Calculated properties

AsS$_{2}$ (space group P6$_{3}$/mmc, No. 194); HSE06+D3(BJ) (remark: doubtful: it includes the strain energy of another functional's geometry); relative total energy (P21 phase taken as zero): 522.9 meV/atom
Ni$_{3}$N (space group P6$_{3}$22, No. 182), +3% (10$\bar{1}$0) biaxial strain; r²SCAN; volume per atom: 10 A^3/atom
LaGaH$_{4}$F$_{2}$ (space group I4/mmm, No. 139), in the LuGaH$_{4}$F$_{2}$ lattice; r²SCAN; hole effective mass (harmonic mean over directions): 0.469 m_e
Cd$_{3}$Be$_{2}$Se$_{4}$Te (space group Imm2, No. 44); r²SCAN; crystal density: 5.414 g/cc; ⟨d$_{NN}$⟩: 2.412 angstrom; unit-cell parameter a: 4.069 angstrom; lattice parameter b: 21.25 angstrom; c lattice constant: 5.668 angstrom; average nearest-neighbor distance at the 4-coordinate Be site: 2.314 angstrom
V3Si5C8 (space group P3m1); PBEsol; formation energy: 0.0 eV per atom
Si-I; Tersoff (force field); volume per atom: 20 A^3/atom [measured: volume 20.02 Å³/atom (298 K, diffraction)]
In3GaAs3P (space group P4/mmm); r²SCAN; unit-cell parameter a: 3.936 angstrom; c lattice constant: 11.10 angstrom; crystal density: 6.471 g/cc; ⟨d$_{NN}$⟩: 2.714 angstrom; minimum first-shell coordination distance d$_{min}$ of As: 2.651 angstrom; longest As–neighbour distance in the first coordination sphere: 2.897 angstrom
ordered Hf$_{0.5}$Ti$_{0.5}$VSi$_{2}$ (space group Pmmm, No. 47); RPA@r²SCAN; formation energy: -0.3 eV per atom
montroydite (HgO) (space group Pnma, No. 62); PBEsol+D3(BJ) (remark: doubtful: it relaxed to a cell whose proportions differ from the given one's by over 8%); calculated E$_{g}$: 0.2 eV [measured: band gap 2.19 eV (photoconductivity)]
RuCuAl$_{4}$ (space group P4/mmm, No. 123); LDA; average DOS within approximately ±0.2 eV of the Fermi level: 0.453 states/eV per atom
Ti2PtSe6 (space group C2/m), at 4.5 GPa; r²SCAN+D3(BJ); volume per atom: 20 A^3/atom
Cr2ZrTiN4 (space group C2/m), spins up-up-down; PBEsol; average DOS within approximately ±0.4 eV of the Fermi level: 0.556 states/eV per atom; spin polarization near the Fermi level: -6.62 %; maximum local spin moment: 2.221 μB; energy relative to the ferromagnetically initialized state: 157.9 meV per Cr atom
perovskite KNiF$_{3}$ (space group Pm$\bar{3}$m, No. 221); PBEsol; net magnetic moment μ: 0.0 μ_B/atom
hexagonal Ni$_{2}$In; r²SCAN; calculated E$_{g}$: 0.0 eV
GdSH (space group P4/nmm, No. 129); B3PW91; maximum local spin moment: 6.853 μB
ordered TiSi$_{1.25}$Ge$_{0.75}$ (space group Cm, No. 8), in the Zr$_{4}$Si$_{5}$Ge$_{3}$ lattice; PBEsol; calculated E$_{g}$: 0.0 eV
MgCaSTe (space group Amm2), on the lattice of MgCdSTe; HSE06; calculated E$_{g}$: 2.0 eV
Cs3KAg2P2 (space group Pm); PBEsol; polycrystalline transverse sound velocity: 1.317 km s⁻¹; elastic-constant Debye temperature T$_{D}$: 138.5 K
Mn$_{2}$Ga$_{5}$ (space group P4/mbm, No. 127), at 6 gigapascals; LDA; average DOS within approximately ±0.4 eV of the Fermi level: 0.515 states/eV per atom; spin polarization near the Fermi level: -17.85 %; maximum local spin moment: 1.829 μB [measured: Mn2Ga5 (P4/mbm) at ambient pressure: ordered moment 1.777 μB (for Mn, neutron diffraction)]
BaNb2O6 (space group Pmma), +2.4% biaxial strain in the (001) plane, other dimensions held; r²SCAN; E(ε) − E(0): 16.98 meV/atom; average in-plane stress (tensile positive): 8.024 GPa
Co2Ag2GaSb (space group P-6m2); MACE-MPA-0 (machine-learned potential); formation energy: 0.1 eV per atom
Ba$_{2}$MgMoO$_{6}$ (space group Fm$\bar{3}$m, No. 225); HSE06; crystal density: 6.191 g/cc; ⟨d$_{NN}$⟩: 2.124 angstrom; unit-cell parameter a: 8.076 angstrom; average nearest-neighbor distance at the 6-coordinate Mg site: 2.123 angstrom [measured: a = 8.084 Å]
delta′-Ti$_{2}$N (space group I4$_{1}$/amd, No. 141); OFR2; calculated E$_{g}$: 0.0 eV
Hf$_{4}$Ru$_{5}$Zn (space group P4/mmm, No. 123); PBEsol; average DOS within approximately ±0.2 eV of the Fermi level: 0.361 states/eV per atom; arithmetic mean of the Voigt and Reuss shear moduli: 101.6 GPa; Hill-averaged Young's modulus: 262.9 GPa; C$_{11}$: 373.4 GPa; C$_{12}$: 136.5 GPa; C$_{13}$: 125.6 GPa